GGA-PBEsol gives iridium(IV) oxide (P4$_{2}$/mnm, no. 136) (external pressure of 3 GPa) a unit-cell edge length a of 4.453 angstrom, a c-axis lattice parameter of 3.148 angstrom, a ρ of 11.93 g/cm^3, a mean nearest-neighbor separation of 1.945 angstrom, a minimum first-shell distance around Ir of 1.945 angstrom and a distance from iridium to the furthest atom in its first coordination sphere of 1.982 angstrom. When IrO2 (rutile, P42/mnm) at ambient pressure is measured, a = 4.499, c = 3.155 Å. When IrO2 (tetragonal, P42/mnm) at ambient pressure is measured, the density is 11.66 g/cm³. GGA-PBEsol predicts that w-aluminium nitride (external pressure of 20 GPa) has a unit-cell edge length a of 3.035 angstrom, a c-axis lattice parameter of 4.820 angstrom, a ρ of 3.540 g/cm^3, a mean nearest-neighbor separation of 1.839 angstrom, a minimum first-shell distance around N of 1.839 angstrom and a distance from nitrogen to the furthest atom in its first coordination sphere of 1.852 angstrom. In the lab, AlN (wurtzite, P63mc) at ambient pressure shows a = 3.11, c = 4.97 Å and a density of 3.25 g/cm³ (300 K). GGA-PBEsol predicts that elemental rubidium (Im-3m, no. 229) has a unit-cell edge length a of 5.573 angstrom, a ρ of 1.640 g/cm^3, a mean nearest-neighbor separation of 4.826 angstrom, a minimum first-shell distance around Rb of 4.826 angstrom and a distance from rubidium to the furthest atom in its first coordination sphere of 4.826 angstrom. Experimentally, it has a = 5.62 Å (bcc, equilibrium value at absolute zero) and a density of 1.53 g/cm³ (bc cubic, 293 K). GGA-PBEsol gives NbIr (P4/mmm, no. 123) a unit-cell edge length a of 2.841 angstrom, a c-axis lattice parameter of 3.855 angstrom, a ρ of 15.22 g/cm^3 and a mean nearest-neighbor separation of 2.784 angstrom. Measurements on it find a = 2.85, c = 3.861 Å (diffraction) and a density of 15.2 g/cm³ (L1_0). GGA-PBEsol predicts that stishovite (SiO2) (P42/mnm) (-2.4% uniaxial strain along [110]) has a unit-cell edge length a of 4.141 angstrom, a c-axis lattice parameter of 2.702 angstrom, a ρ of 4.308 g/cm^3, a mean nearest-neighbor separation of 1.767 angstrom, a minimum first-shell distance around Si of 1.761 angstrom and a distance from silicon to the furthest atom in its first coordination sphere of 1.806 angstrom. In experiments on unstrained SiO2 (P42/mnm), a = 4.184, c = 2.668 Å (diffraction). In experiments on unstrained SiO2 (stishovite, tetragonal, P42/mnm), the density is 4.2874 g/cm³ (X-ray). GGA-PBEsol predicts that body-centered cubic elemental tantalum (external pressure of 3 GPa) has a unit-cell edge length a of 3.266 angstrom, a ρ of 17.25 g/cm^3, a mean nearest-neighbor separation of 2.829 angstrom, a minimum first-shell distance around Ta of 2.829 angstrom, a distance from tantalum to the furthest atom in its first coordination sphere of 2.829 angstrom and a change in cell volume of -1.372 %. As measured, Ta (bcc, Im-3m) at ambient pressure has a = 3.3 Å (bulk). As measured, Ta (cubic, Im-3m) at ambient pressure has a density of 16.6 g/cm³. GGA-PBEsol gives Cu3Au-type PtCu$_{3}$ (ε$_{biax}$ = -0.75% in the (111) plane) a unit-cell edge length a of 3.657 angstrom, a ρ of 13.10 g/cm^3, a mean nearest-neighbor separation of 2.574 angstrom, a minimum first-shell distance around Cu of 2.574 angstrom, a distance from copper to the furthest atom in its first coordination sphere of 2.598 angstrom and a relative change in the (111) interplanar spacing of 0.670 %. When unstrained PtCu3 (cP4, Pm-3m) is measured, a = 3.68 Å. r²SCAN+D3(BJ) predicts that brucite MgH2O2 (P-3m1) (at 6 GPa) has a unit-cell edge length a of 3.062 angstrom, a c-axis lattice parameter of 4.391 angstrom, a ρ of 2.717 g/cm^3, a mean nearest-neighbor separation of 1.180 angstrom, a minimum first-shell distance around Mg of 2.048 angstrom and a distance from magnesium to the furthest atom in its first coordination sphere of 2.048 angstrom. In the lab, MgH2O2 (P-3m1) at ambient pressure shows a density of 2.4 g/cm³ (293 K). In the lab, MgH2O2 (brucite, trigonal, P-3m1) at ambient pressure shows a = 3.15, c = 4.783 Å (300 K, synchrotron powder X-ray diffraction). GGA-PBEsol gives monoclinic zirconium(IV) oxide (P2$_{1}$/c, no. 14) (external pressure of 6 GPa) a unit-cell edge length a of 5.041 angstrom, a unit cell dimension b of 5.217 angstrom, a c-axis lattice parameter of 5.159 angstrom, a ρ of 6.099 g/cm^3, a mean nearest-neighbor separation of 2.062 angstrom and a minimum first-shell distance around O of 2.032 angstrom. Experimentally, ZrO2 (P21/c) has a = 5.147, b = 5.204, c = 5.313 Å (X-ray powder diffraction, on the paper's own axes). Experimentally, ZrO2 (baddeleyite, P21/c) at ambient pressure has a density of 5.82 g/cm³ (measured specific gravity, natural mineral). GGA-PBEsol gives α-alane (aluminum trihydride) (external pressure of 15 GPa) a unit-cell edge length a of 3.971 angstrom, a c-axis lattice parameter of 11.18 angstrom, a ρ of 1.958 g/cm^3, a mean nearest-neighbor separation of 1.676 angstrom, a minimum first-shell distance around H of 1.676 angstrom and a distance from hydrogen to the furthest atom in its first coordination sphere of 1.676 angstrom. Experimentally, AlH3 (R-3c) at ambient pressure has a density of 1.48 g/cm³. Experimentally, AlH3 (α, R-3c) at ambient pressure has a = 4.449, c = 11.804 Å. GGA-PBEsol predicts that half-Heusler YNiBi (F-43m) has a unit-cell edge length a of 6.390 angstrom, a ρ of 9.078 g/cm^3, a mean nearest-neighbor separation of 2.767 angstrom and an average distance between Y and its 4 nearest neighbours of 2.767 angstrom. When it is measured, a = 6.408 Å (powder XRD). GGA-PBEsol predicts that RuAl2 (I4/mmm) has a unit-cell edge length a of 3.121 angstrom, a c-axis lattice parameter of 8.426 angstrom, a ρ of 6.272 g/cm^3 and a mean nearest-neighbor separation of 2.582 angstrom. When RuAl2 (Fddd) is measured, the density is 6.206 g/cm³ (X-ray).